| Crystal | Symmetry | Case | Method | Remark | Result | experiment |
|---|---|---|---|---|---|---|
| WReSe4 | Cm, monoclinic | sheet, 1 layer | PBE+D3(BJ) | - | average nearest-neighbor distance 2.521 Å; thickness excluding van der Waals radii 3.635 Å; a-axis lattice constant 3.211 Å; unit-cell edge length b 5.722 Å | - |
| InGaSe2 | P6_3mc, hexagonal | neutral missing Se atom (v_Se) (next to 3 In), 32-atom cell | PBE+D3(BJ) | - | average nearest-neighbor outward relaxation at the defect site -0.269 Å; largest host-atom relaxation distance 0.279 Å | - |
| orthorhombic CoTe2 | Pnnm, orthorhombic | (010) surface plane, 15.7 Å film | PBEsol | - | near-Fermi-level density of states (DOS, window half-width ≈ 0.2 eV) 0.569 states/eV per atom | - |
| MoGeSi | Cmcm | (001) surface, 11.6 Å film | SevenNet-0 (machine-learned potential) | - | surface energy 0.90 J/m² | - |
| TiSi | Cmmm, orthorhombic | (010) surface plane, 8.4 Å film | AM05 | - | near-Fermi-level density of states (DOS, window half-width ≈ 0.2 eV) 0.880 states/eV per atom | - |
| RuRhAl2 | P4/mmm, tetragonal | neutral antisite Rh on the Ru sublattice (Rh_Ru), 32-atom cell | PBEsol | - | average nearest-neighbor outward relaxation at the defect site 0.014 Å; largest host-atom relaxation distance 0.015 Å | - |
| Mg2Br3I | P3m1, trigonal | S substitutional on I (S_I), 25% S | r²SCAN | doubtful: the moment doesn't fit the electron count, so bands are partly filled on this k-mesh | net spin magnetic moment per cell 0.778 μB; maximum site-projected spin moment 0.248 μB | - |
| AlGa3Sb4 | P-43m | neutral Al vacancy, 32-atom cell, from the pure elements | PBE | doubtful | ΔE_f 2.27 eV | - |
| PbCdS2 | R-3m, rhombohedral | Bi substitutional on Pb (Bi_Pb), 1 in 7 | rSCAN | doubtful: it includes the strain energy of another functional's geometry | ΔE_sub 1.50 eV | - |
| Fe2CoNiB2 | Fmm2 | (110) surface, 7.1 Å film | PET-OMat-S (machine-learned potential) | - | surface energy 2.45 J/m² | - |
| TiCoCuAl | P4mm, tetragonal | - | RPBE | - | formation energy per atom -0.33 eV atom⁻¹ | - |
| chalcopyrite AgGaS2 | I-42d | (110) surface, 10.2 Å film | PBE | - | IP 5.95 eV | - |
| InGaTe2 | R-3m, rhombohedral | (11-20) surface plane, 4.3 Å film | r²SCAN | - | calculated E_gap 0.82 eV | - |
| Sn2S3Se | P3m1, trigonal | neutral missing Se atom (v_Se), under +1% of biaxial strain in the (0001) plane, 24-atom cell | PBE+D3(BJ) | - | average nearest-neighbor outward relaxation at the defect site 0.016 Å; largest host-atom relaxation distance 0.588 Å | - |
| alpha-quartz SiO2 | P3221 | (0001) surface, 9.1 Å film | PBEsol | - | IP 8.36 eV | SiO2 (amorphous): ionisation energy 9.4 eV |
| CdIn2S4 | I-4, tetragonal | - | MACE-MPA-0+D3(BJ) (machine-learned potential) | - | formation energy per atom -0.67 eV atom⁻¹ | - |
| W2Mo | C2/m, monoclinic | (100) surface plane, 9.5 Å film | PBE | - | near-Fermi-level density of states (DOS, window half-width ≈ 0.2 eV) 1.015 states/eV per atom | - |
| BaSrZrTiO6 | F-43m, cubic | - | rigid-ion Morse (force field) | - | V/N 13.4 Å³ per atom | - |
| Ge3C | P3m1, trigonal | neutral interstitial H atom (H_i), 36-atom cell | PBEsol | - | near-Fermi-level density of states (DOS, window half-width ≈ 0.4 eV) 0.208 states/eV per atom | - |
| EuGeN2 | P3m1, trigonal | - | PET-OMat-S (machine-learned potential) | - | lowest zone-centre optic mode frequency (negative when imaginary) 95.06 1/cm | - |
| SnSiO4 | I4_1/amd, tetragonal | - | rigid-ion Morse (force field) | - | V/N 10.7 Å³ per atom | - |
| ScInN2 | P4/mmm, tetragonal | (110) surface plane, 11.3 Å film | revPBE | doubtful: it includes the strain energy of another functional's geometry | surface energy 0.60 J/m² | - |
| O'3-NaNiO2 | C2/m | neutral H interstitial, 36-atom cell, from the pure elements | r²SCAN | doubtful: it includes the strain energy of another functional's geometry | ΔE_f 0.55 eV | - |
| Ba3Ti2NbO9 | P-3m1 | - | SevenNet-l3i5 (machine-learned potential) | - | formation energy per atom -2.99 eV atom⁻¹ | - |
| Al2PAs | P3m1, trigonal | (11-20) surface plane, 5.9 Å film | LDA | - | E_vac − E_CBM 4.71 eV | - |
| B1 TaC | - | (001) surface plane, 6.7 Å film | PBEsol | - | workfunction 3.60 eV | work function 4.3 eV ((001) face, experiment quoted from Aizawa) |
| PtNi3 | P4/mmm, tetragonal | - | EAM (force field) | - | V/N 11.6 Å³ per atom | - |
| AsI3 | P-31m | sheet, 3 layers | HSE06+D3(BJ) | - | calculated smallest valence-to-conduction band gap at the same k-point 2.719 eV | - |
| CaMgF4 | P4/mmm, tetragonal | - | PBE0@PBE | - | calculated E_gap 9.13 eV | - |
| Nb2O3Se | P3m1, trigonal | under -3% of biaxial strain in the (0001) plane (on the ordered crystal's own axes) | LDA (VWN) | doubtful | near-Fermi-level density of states (DOS, window half-width ≈ 0.4 eV) 0.774 states/eV per atom | - |
| zinc-blende GaN | F-43m, cubic | (110) surface plane, 20.7 Å film | optB86b-vdW | - | calculated smallest valence-to-conduction band gap at the same k-point 1.566 eV | bulk GaN (β, F-43m): band gap 3.23 eV (300 K, direct) |
| zinc-blende AlN | - | (110) surface plane, 6.2 Å film | CHGNet 0.3.0 (machine-learned potential) | - | surface energy 1.66 J/m² | - |